formula & space group & system & experiment & theory & remark & result \\
\hline
Ti$_2$ZrHfAs$_2$ & I4mm, tetragonal & pressure: 10 GPa & - & MACE-MPA-0 (machine-learned potential) & - & volume per atom 16 Å3/atom \\
HfCu$_2$Ba$_2$SeS$_4$ & C2/m, monoclinic & - & - & HISS & - & orientationally averaged effective hole mass (harmonic average) 0.560 m0; mixing enthalpy with respect to C2/m Ba$_2$Cu$_2$HfS$_5$ and C2/m Ba$_2$Cu$_2$HfSe$_5$ 9.833 meV per atom \\
CuAlTe2 & I-42d & -1.6% biaxial strain in the (001) plane & unstrained CuAlTe2 (chalcopyrite, I-42d): a = 5.96 Å (300 K), density = 5.5 g/cm³ & HSE06 & - & unit-cell parameter a 5.973 Å; unit-cell edge length c 12.22 Å; mass per unit volume 5.267 g/cm^3; average nearest-neighbor distance ⟨d$_{NN}$⟩ 2.598 Å; smallest first-neighbour distance of aluminum 2.624 Å; maximum first-shell Al–neighbour separation r$_{max}$ 2.624 Å \\
magnesium germanium nitride & R3m, rhombohedral & (10$\bar{1}$0)-plane biaxial strain: +3% & MgGeN2 (Pna21): band gap = 4.28 eV (film, optical transmittance) & N12-SX & - & calculated lowest direct bandgap 1.390 eV \\
ZnBeSe$_2$ & Pmc2$_1$, orthorhombic & - & - & PET-MAD-S 1.6 (machine-learned potential) & - & volume per atom 20 Å3/atom \\
Ga3AlN2P2 & Cm & +0.75% uniaxial strain along [010] & - & B1WC & - & calculated bandgap energy 1.0 eV \\
TiAg3Te4 & P-43m & - & - & PBEsol & - & N(E) within ~0.2 eV of E$_F$ 0.909 states/eV per atom; G$_{Hill}$ 3.53 GPa; VRH Young's modulus 9.85 GPa; elastic tensor component C$_{11}$ 28.15 GPa; elastic tensor component C$_{12}$ 9.34 GPa; elastic tensor component C$_{44}$ 1.57 GPa \\
NaKS & P4/nmm, tetragonal & - & - & PBEsol & - & transverse sound velocity v$_t$ of the polycrystalline aggregate 2.591 km s⁻¹; Debye temperature derived from elastic moduli 284.4 K \\
Lu3FeSb & P4/mmm & on the lattice of La3FeSb & - & HSEsol & - & calculated bandgap energy 0.0 eV \\
A15 trivanadium silicide & - & -3% uniaxial deformation along [110] & - & r²SCAN & - & lowest optical phonon frequency at Γ (imaginary shown as negative) 129.4 cm^-1 \\
MnPt & R$\bar{3}$m, rhombohedral & - & - & r²SCAN & not the ground state; doubtful & mass per unit volume 15.87 g/cm^3; average nearest-neighbor distance ⟨d$_{NN}$⟩ 2.500 Å; unit-cell parameter a 2.653 Å; unit-cell edge length c 25.76 Å; Pt-site bond length averaged over the 12 nearest neighbours 2.717 Å \\
AlGa4N4P & Cm & - & - & HSE06 & - & mixing enthalpy with respect to Imm2 Al$_5$N$_4$P and Imm2 Ga$_5$N$_4$P -20.34 meV per atom \\
H$_3$SBr & R3m, rhombohedral & -1.5% uniaxial deformation along [1$\bar{1}$00] & - & r2SCAN+D3(BJ) & doubtful: it relaxed to a cell whose proportions differ from the given one's by over 8% & lowest optical phonon frequency at Γ (imaginary shown as negative) 116.3 cm^-1 \\
Ge2SeS & Pmc21 & - & Ge2SeS (alloy, Pnma): band gap = 1.28 eV (optical absorption) & DD-r2SCANH & - & calculated bandgap energy 1.6 eV \\
IrLa$_2$Ca & R3m, rhombohedral & pressure: 2 GPa & - & PBEsol & without LO-TO splitting & highest-frequency Γ mode without LO–TO splitting 147 cm^-1 \\
aluminum nitride & - & -2% uniaxial deformation along [0001] & unstrained AlN (P63mc): refractive index = 2.15 (at 413.3 nm) & HSE06+BSE & - & refractive index at 589 nm including excitonic effects 2.219 \\